Cr-Ni compound Cr3Ni [Pm-3n, no. 223], under biaxial strain of +1% in the (001) plane by MS-PBEl → average DOS within approximately ±0.2 eV of the Fermi level 1.424 states/eV per atom, energy relative to the unstrained structure 3.734 meV atom⁻¹, mean biaxial stress (tension positive) 5.259 GPa
Sr2PdPtAu2Al4 [Amm2] by r2SCAN+SOC → average DOS within approximately ±0.2 eV of the Fermi level 0.475 states/eV per atom
Bi3S4 (bismuth sulfide) [R-3m, no. 166], (0001)-plane biaxial strain: +1.6%, cell clamped out of plane by LDA → average DOS within approximately ±0.2 eV of the Fermi level 0.359 states/eV per atom, energy relative to the unstrained structure 5.252 meV atom⁻¹, mean biaxial stress (tension positive) 2.195 GPa
Ru-Co-Ni-Al compound Ru2CoNi2Al3 [R3m, no. 160], uniaxial strain ∥ [1-100]: +1% by HSEsol (remark: doubtful: the cells may be in different spin or electronic states, so their differences needn't come from the stated change) → average DOS within approximately ±0.2 eV of the Fermi level 0.242 states/eV per atom, spin polarisation in the vicinity of the Fermi level -19.89 %, maximum local spin moment 2.344 μB
La4Al3In [C2/m] by r2SCAN+SOC → average DOS within approximately ±0.2 eV of the Fermi level 0.469 states/eV per atom
In-Co compound In4Co [Ibam, no. 72] by WC → average DOS within approximately ±0.2 eV of the Fermi level 0.479 states/eV per atom
PdAuIn [I4mm], -2.25% uniaxial strain along [001] by r2SCAN-L → average DOS within approximately ±0.2 eV of the Fermi level 0.369 states/eV per atom, mean magnitude of the group velocity on the Fermi surface 10.25 10⁵ m/s, energy relative to the unstrained structure 2.036 meV atom⁻¹, uniaxial tensile stress (negative in compression) -1.165 GPa
Au-Zn compound Au5Zn3 [P4/mmm, no. 123], under biaxial strain of +1.5% in the (001) plane by MS-PBEl → average DOS within approximately ±0.2 eV of the Fermi level 0.235 states/eV per atom
tetragonal perovskite SRO [I4/mcm, no. 140] by HSE12s → average DOS within approximately ±0.2 eV of the Fermi level 0.172 states/eV per atom, spin polarisation in the vicinity of the Fermi level -100 %, maximum local spin moment 1.161 μB; vs measured: SrRuO3 (Pnma): ordered moment 1.4 μB (for Ru, at a low temperature, by neutron diffraction, on a powder)
LiAc2OsSe6 (lithium actinium osmium selenide) [Fm-3m, no. 225] by LDA → average DOS within approximately ±0.2 eV of the Fermi level 0.915 states/eV per atom, elastic constant C11 100.7 GPa, elastic constant C12 61.05 GPa, elastic constant C44 -4.69 GPa
Ca-V-In compound CaV2In4 [I4/mmm, no. 139] by LDA (remark: not the ground state) → average DOS within approximately ±0.2 eV of the Fermi level 0.901 states/eV per atom, spin polarisation in the vicinity of the Fermi level -2.52 %, maximum local spin moment 0.125 μB
Ni-Al-Pb compound NiAlPb [F-43m, no. 216] by HSEsol → average DOS within approximately ±0.2 eV of the Fermi level 0.265 states/eV per atom, mean magnitude of the group velocity on the Fermi surface 12.29 10⁵ m/s
V-Fe compound VFe5 [Cmmm, no. 65] by N12 (remark: doubtful) → average DOS within approximately ±0.2 eV of the Fermi level 0.772 states/eV per atom, spin polarisation in the vicinity of the Fermi level 11.62 %, maximum local spin moment 2.145 μB
molybdenum ditelluride, sheet, under an in-plane biaxial strain of +0.8% by PBEsol → average DOS within approximately ±0.2 eV of the Fermi level 0.256 states/eV per atom, energy relative to the unstrained structure 1.697 meV atom⁻¹, average in-plane stress (tensile positive) 0.991 N/m
Ni3Cu5 [P4mm] by PBEsol → average DOS within approximately ±0.2 eV of the Fermi level 0.931 states/eV per atom
SrCu2GeSb2 [P-3m1], +2% biaxial strain in the (0001) plane by HSE06 → average DOS within approximately ±0.2 eV of the Fermi level 0.066 states/eV per atom, energy relative to the unstrained structure 6.556 meV atom⁻¹, mean biaxial stress (tension positive) 2.264 GPa